Simulation summary

DSH gives MgAsP [C222] (+1.5% shear strain between [001] and [010]) an optical absorption threshold at 10 per micron of 2.749 eV, a reflectivity at 589 nm of 29.60 %, an index of refraction at 589 nm of 3.386, an extinction coefficient at 589 nm of 0.056, an index of refraction at 193 nm of 1.912 and an extinction coefficient at 193 nm of 2.418.
DFT (LDA) predicts that Sn₆GeSi₅ [P3m1] (remark: doubtful: it includes the strain energy of another functional's geometry) has a heat of formation of 0.1 eV atom⁻¹.
MACE-MPA-0 (machine-learned potential) predicts that ScCoBC [Pmm2] has a heat of formation of -0.3 eV atom⁻¹.
PET-OMat-S (machine-learned potential) predicts that Ni₃Sn₂Sb [P4/mmm] (remark: without LO-TO splitting) has a highest phonon wavenumber at q = 0 (without LO–TO splitting) of 160 cm^-1.
DFT-r2SCAN gives Bi2CN2O2 [P63/mmc] a density of 7.419 g/cm^3, a nearest-neighbor distance averaged over all atoms of 1.845 Å, an a-axis length of 3.912 Å, a c of 16.55 Å and an average Bi-site bond length (3 nearest neighbors) of 2.348 Å.
DFT-HSE06 gives MgCd₃S₂Se₂ [R3m] a volume of 27 Å³ per atom.
PET-OMat-S (machine-learned potential) gives Ac₂S₂Te [P3̄m1] a heat of formation of -2.1 eV atom⁻¹.
WC gives BiVF6 [R-3] (on the lattice of BiCrF6) (remark: doubtful: it relaxed to a cell whose proportions differ from the given one's by over 8%) a total magnetic moment per atom of 0.2 μ_B/atom.
DFT-HSE06 gives Ni₂AuCuSn₄ [P3̄m1] an average DOS within approximately ±0.4 eV of the Fermi level of 0.306 states/eV per atom.
DFT-PBEsol predicts that SrRhCl₆ [R3̄m] has a heat of formation of -1.2 eV atom⁻¹.
BLYP gives B2 VRu [Pm-3m] (at 16 GPa) a volume of 13 Å³ per atom. Experimentally, VRu (Pm-3m) at ambient pressure has a volume of 13.37 Å³/atom (diffraction).
PET-OMat-S (machine-learned potential) gives Ba₃Mg₄La [P4/mmm] an elastic stiffness coefficient c44 of 18.19 GPa, a Poisson's ratio (Voigt–Reuss–Hill average) of 0.212, a speed of sound (longitudinal, polycrystalline) of 3.123 km s⁻¹, a transverse sound velocity v_t of the polycrystalline aggregate of 1.889 km s⁻¹ and a Debye temperature derived from elastic moduli of 183.7 K.